Computed values

Cs4Cu3AgPo4 [I-42m, #121] by DFT (PBEsol) -> energy of formation -0.35 eV/atom
NiCu2Al3 [Cmmm, #65] by MACE-MPA-0 (machine-learned potential) -> energy of formation -0.35 eV/atom
MgYAl4 [P-3m1] by DFT (PBEsol) -> energy of formation -0.28 eV/atom
Ca3Fe2CuO6 [C2/m, #12] by r2SCAN meta-GGA -> energy of formation -2.21 eV/atom
MgNbGa2 [P4/mmm, #123] by LAK -> energy of formation -0.23 eV/atom
InBiO4 [Cmcm, #63] by DFT (PBEsol) -> energy of formation -0.97 eV/atom
WNb3Si3Ge [Pm, #6] by HSE06 hybrid DFT (remark: doubtful: it includes the strain energy of another functional's geometry) -> energy of formation -0.27 eV/atom
CdTaN2 [P4/mmm, #123] by r2SCAN meta-GGA -> energy of formation -0.14 eV/atom
hawleyite (CdS) by r2SCAN+rVV10 -> energy of formation -0.81 eV/atom; vs measured: formation enthalpy = -147.6 kJ/mol, or -0.7651 eV/atom (powder, 298 K, oxide melt drop solution calorimetry)
TaNb5Ru2 [I4/mmm, #139] by r2SCAN+SOC -> energy of formation -0.23 eV/atom
ScInO3 [Pna21] by HSE06 hybrid DFT (remark: doubtful: it includes the strain energy of another functional's geometry) -> energy of formation -2.62 eV/atom
MgScIrGe [F-43m, #216] by MACE-MPA-0 (machine-learned potential) -> energy of formation -0.50 eV/atom